| Formula | Symmetry | Functional | Result | experiment |
|---|---|---|---|---|
| tetragonal Cl₆CrCs₂V | P4₂/mcm, #132 | r2SCAN+U | density 3.67 g/cm^3; E_hull (compound itself excluded from the hull) 59 meV per atom | - |
| orthorhombic Ir₃Si₅Y₂ | Ibam, #72 | PBEsol | ΔH_f -1.04 eV atom⁻¹ | - |
| rhombohedral AlHO₂ | R3̄m, #166 | PBE | average volume per atom 7.9 Å³ per atom | AlHO2 (Pnma): volume = 7.38 Å³/atom (diffraction) |
| tetragonal EuHfO₃ | I4/mcm, #140 | r2SCAN+U, with Eu²⁺ and U = 5 eV | lowest-lying empty 4f level position calculated with r2SCAN + Hubbard U 12.8 eV; position of the highest occupied 4f level (r2SCAN+U) 2.0 eV | - |
| BaLuAcHfO6 | R3 | r2SCAN | calculated energy gap 4.77 eV | - |
| orthorhombic BeMnSi | Imm2, #44 | r2SCAN | E-modulus 269 GPa | - |
| NiSi2 | Fm-3m | PBE | shear modulus 48 GPa; E-modulus 129 GPa | - |
| orthorhombic LaMoO₃ | Pnma, #62 | r2SCAN+U+rVV10 | average volume per atom 13.3 Å³ per atom | - |
| tetragonal LaLiOTe | P4/nmm, #129 | r2SCAN+rVV10 | density 5.62 g/cm^3; E_coh per atom 5.33 eV atom⁻¹ | - |
| low kalsilite (AlKO₄Si) | - | r2SCAN | shear modulus 32 GPa; E-modulus 83 GPa | - |
| CsFeF4 | I-42m | r2SCAN+U | ΔH_f -2.70 eV atom⁻¹ | - |
| KInTe2 | I4/mcm | the RPA on the volume (on PBEsol's orbitals) | volume in the random-phase approximation 33.74 Å³ per atom | volume = 33.53 Å³/atom (diffraction) |